Computed values

- Ge₄Si₃Sn [P3m1, no. 156], arsenic atom occupying a germanium lattice site (As_Ge) (site 3 of 4), 1 in 16: AM05 N(E) within ~0.4 eV of EF 0.129 states/eV per atom
- In₂GaAl₂As₅ (indium gallium aluminum arsenide) [R3m, no. 160], (112̄0) slab, 6.2 Å film: AM05 theoretical VBM–CBM gap 0.36 eV
- BaBr₃Fe₄P₃Sr [Amm2, no. 38]: r2SCAN meta-GGA net magnetic moment μ 1.01 Bohr magnetons per atom
- YRu₂Si₂ (yttrium ruthenium silicide) [I4/mmm, no. 139], antimony atom occupying a silicon lattice site (Sb_Si), 1 in 10: GGA-PBEsol substitution energy E_sub 1.35 eV
- CoCl₂ (cobalt chloride) [P3̄m1, no. 164], 2D slab, 1 layer: LDA (VWN)+U maximum site-projected spin moment 2.664 μB
- K₂RuMoO₆ (potassium ruthenium molybdenum oxide) [P4/mmm, no. 123]: r2SCAN meta-GGA N(E) within ~0.4 eV of EF 0.320 states/eV per atom
- InGaO₂ (indium gallium oxide), 2D slab: r2SCAN meta-GGA (remark: doubtful) work function 4.53 eV
- Sb₂Te₃ [R3̄m, no. 166], 2D slab, 1 layer: PBE+D3(BJ) valence band maximum below the vacuum level 4.89 eV
- NbSe₂Te₂W [P6̄m2, no. 187], neutral selenium vacancy defect (Vac_Se), 24-atom cell: DFT-LDA (remark: doubtful: the average over energy may be far from the value at the Fermi level itself, and can even change the other way) N(E) within ~0.4 eV of EF 0.650 states/eV per atom
- SiSn [Imm2, no. 44], (100) slab, 4.2 Å film, hydrogen-capped: PET-OMat-S (machine-learned potential) surface formation energy with respect to the bulk and H₂ molecules 0.171 J/m²
- Ni-Cu compound NiCu [P6̄m2, no. 187]: DFT-LDA net magnetic moment μ 0.00 Bohr magnetons per atom
- vacancy-ordered double perovskite Cs₂I₆Sn, (111) slab, 20.9 Å film: GGA-PBEsol valence band maximum below the vacuum level 5.72 eV; vs experiment: Cs2I6Sn (Fm-3m): ionisation energy 5.94 eV (powder, 300 K, UPS)